KZn2(BO3)Cl2 in R32; r2SCAN; magnetization M 0.00 μ_B/atom
Ta2Se in P4/nmm; r2SCAN+rVV10; volume per atom 18.9 Å³/atom; vs expt.: volume = 18.67 Å³/atom (diffraction)